Computed values

PbSnTe2 [R-3m, no. 166] was studied in r2SCAN+rVV10, where its calculated band gap equals 0.53 eV.

Within r2SCAN, DyGa3 [R-3m] (remark: 4f levels left out) is found to have a calculated band gap of 0.00 eV.

KZnGa3P4 [R3m, no. 160] was studied in r2SCAN, where its calculated band gap equals 1.07 eV.

MgSc(CN2)N [R3m, no. 160] was studied in HSE06, where its calculated band gap equals 3.85 eV.

Cs2RbVTe3Se [Pmn21] was studied in HSE06, where its calculated band gap equals 1.67 eV.

Within r2SCAN, BeGaBO4 [R-3, no. 148] is found to have a calculated band gap of 5.03 eV.

In3As2P [Cmc21] was studied in HSE06, where its calculated band gap equals 0.80 eV. As measured, In3As2P (alloy, F-43m) has a band gap of 0.7 eV (0 K, transmission edge and photoluminescence).

Within LDA, Er3MgHg4 [Im-3m, no. 229] (remark: 4f levels left out) is found to have a calculated band gap of 0.00 eV.

Within r2SCAN, KZr5N6 [P-3m1, no. 164] is found to have a calculated band gap of 0.00 eV.

TlScTe2 [R-3m] was studied in HSE06, where its calculated band gap equals 0.53 eV.

Within HSE06, NaAlSbAs3 [Pnma, no. 62] is found to have a calculated band gap of 0.57 eV.

Within HSE06, CsAgTe [P63/mmc, no. 194] is found to have a calculated band gap of 1.46 eV.

Within HSE06, K2BaS2 [P-3m1, no. 164] is found to have a calculated band gap of 3.66 eV.

Mg2HfZr3N6 [P-1] was studied in r2SCAN, where its calculated band gap equals 0.00 eV.

Within HSE06, NSOF7 [P1] is found to have a calculated band gap of 5.37 eV.

Gd4Sc4W3MoO24 [P1, no. 1] was studied in r2SCAN, where its calculated band gap equals 3.20 eV.

Cu2WS4 [P-42c, no. 112] was studied in DD-r2SCANH with spin-orbit coupling, where its calculated band gap equals 2.54 eV. In the lab, Cu2WS4 (I-42m) shows an optical gap of 2.1 eV (roughly, at an unstated temperature, by diffuse reflectance, on a powder).

Within HSE06, Ag2CuTaSe4 [P-42m, no. 111] is found to have a calculated band gap of 2.38 eV.

Within HSE06, La3BiO2Se [R3m, no. 160] is found to have a calculated band gap of 0.34 eV.

MgTaNbO4 [Pmma, no. 51] was studied in HSE06, where its calculated band gap equals 1.94 eV.

YReB2 [Pnma, no. 62] was studied in HSE06, where its calculated band gap equals 0.00 eV.

Within HSE06, Hg2Ga4GeSiP8 [P-42m, no. 111] is found to have a calculated band gap of 0.95 eV.

BeAlSiO3N [Pca21, no. 29] was studied in HSE06, where its calculated band gap equals 4.38 eV.

Ca6CSb2O [Fm-3m] was studied in r2SCAN, where its calculated band gap equals 0.80 eV.